Crystal; Space group; Case; experiment; Functional; Remark; Result
SrCa2O3; P-3m1; -; -; the study of doping limits (r2SCAN, against HSE06's band edges); -; "CBM energy minus n-type Fermi-level pinning energy 0.11 eV; p-type doping limit above the VBM 0.09 eV"
Ge1 Pb1 Sn2 Te4; R3m, rhombohedral; -; -; r2SCAN+rVV10; -; V/N 31 A^3/atom
As5 Ga2 Ru3; I-43m, cubic; -; -; r2SCAN+rVV10; -; ΔHf -0.3 eV per atom
Ge2 La1 Ni1(131) slab; Cmcm, orthorhombic; ISPIN = 1; -; r²SCAN; -; vacuum work function 3.6 eV
F2 N4 Y4 Zr1; P-3m1, trigonal; -; -; r2SCAN+rVV10; -; V/N 14 A^3/atom
Cd1 Cu2 Ge1 S2 Se2; C2, monoclinic; -; -; r²SCAN; -; electronic contribution to the dielectric constant from r2SCAN 9.71
Al1 Sb1 Te1 Zn1; Cc, monoclinic; -; -; an optimally tuned hybrid with spin-orbit coupling; -; calculated band-gap energy 2.1 eV
La2 N1 Te1; P4/nmm, tetragonal; -; -; r²SCAN; -; V/N 27 A^3/atom
Al1 Cs2 Ga1 Se4; C2, monoclinic; -; -; r²SCAN; -; B0 14 GPa
B14 Bi7 Fe6 La1 O42; R-3, rhombohedral; -; -; r2SCAN+U; -; V/N 11 A^3/atom
Co3 Cu1 Te6; P-31m, trigonal; -; -; r2SCAN+rVV10; -; "density 7.92 g/cm³; formation energy with respect to competing phases 55 meV atom⁻¹; cohesive energy (E_coh) 3.54 eV per atom; density of states at the Fermi level 0.39 per eV per atom"
Co2 Mn1 Sn3; Cmmm, orthorhombic; -; -; r²SCAN; -; energy cost of the most favourable interchange of two atoms of different species 0.07 eV
O6 Sn2 Ti1; Pbcn, orthorhombic; -; -; HSE06; -; "calculated minimum direct energy gap 4.41 eV; bandgap calculated with spin–orbit coupling (SOC) 4.41 eV; density 6.28 g/cm³; formation energy with respect to competing phases 29 meV atom⁻¹"
Ba1 Cu1 Rb1 Se4 Sn1(301) slab; I-4, tetragonal; -; -; r²SCAN; may be polar; surface energy γ 0.3 J m-2
Ga3 In1 Te4; P3m1, trigonal; -; -; r2SCAN+rVV10; -; "density 5.46 g/cm³; formation energy with respect to competing phases 17 meV atom⁻¹; cohesive energy (E_coh) 3.12 eV per atom"
Ge5 Hf4 Se5; I4/mmm, tetragonal; -; -; r2SCAN+rVV10; -; magnetic moment 0.0 μB per atom
Li2 N7 Zr5; I4/mmm, tetragonal; -; -; PBEsol; -; magnetic moment 0.0 μB per atom
Cd1 F6 Pd1; R-3, rhombohedral; -; -; r2SCAN+rVV10; -; calculated band-gap energy 2.4 eV
Ni5 Pt6; P1, triclinic; -; -; r²SCAN; -; ΔHf -0.1 eV per atom
Ba1 Hf1 K1 Nb1 O6; F-43m, cubic; -; -; r²SCAN; -; V/N 14 A^3/atom
Li1 O2 V1; P6_3/mmc, hexagonal; -; -; the study of doping limits (r2SCAN, against HSE06's band edges); -; "p-type doping limit above the VBM -0.69 eV; CBM energy minus n-type Fermi-level pinning energy -0.42 eV"
MnFeCo2; P4/nmm; -; -; r²SCAN; -; magnetic moment 0.0 μB per atom
Ba1 Pt4 Sm1; F-43m, cubic; -; -; r²SCAN; -; ΔHf -0.9 eV per atom
At1 Cu1 In31 P31; R3m, rhombohedral; -; -; r2SCAN+rVV10; -; "density 4.86 g/cm³; formation energy with respect to competing phases 18 meV atom⁻¹"
Al6 Au2 Co5(001) slab; I4/mmm, tetragonal; slab: large; -; r²SCAN; -; oxygen adsorption energy calculated with the r²SCAN functional 2.06 eV
Ba1 N2 Zr1; Pna2_1, orthorhombic; -; Ba1 N2 Zr1 (P4/nmm): band gap 1.97 eV (polycrystal, optical absorption edge); DD-RSH-CAM with spin-orbit coupling; -; calculated band-gap energy 3.4 eV
Al1 Co2 Fe1(110) slab; Fm-3m, cubic; sites: 1; -; RPA, on RPBE's structures; -; nitrogen adsorption energy in the random phase approximation -0.41 eV
Na1 O12 Pb3 Sn1 V3(0001) slab; P-3, trigonal; slab: large; -; the study of adsorption in HSE06 (starting from r2SCAN's structures); -; OH adsorption energy (HSE06) 1.34 eV
Cu2 La1 O7 Sr2; I4/mmm, tetragonal; -; -; r²SCAN; -; ΔHf -2.1 eV per atom
Ge2 Ho2 In1(110) slab; P4/mbm, tetragonal; -; -; r²SCAN; -; vacuum work function 3.6 eV
O11 Ti6; C2/m, monoclinic; -; -; r²SCAN; -; B0 187 GPa
Ag2 Au12 Cu19 Pd3(001) slab; C2/m, monoclinic; -; -; r²SCAN; -; vacuum work function 4.7 eV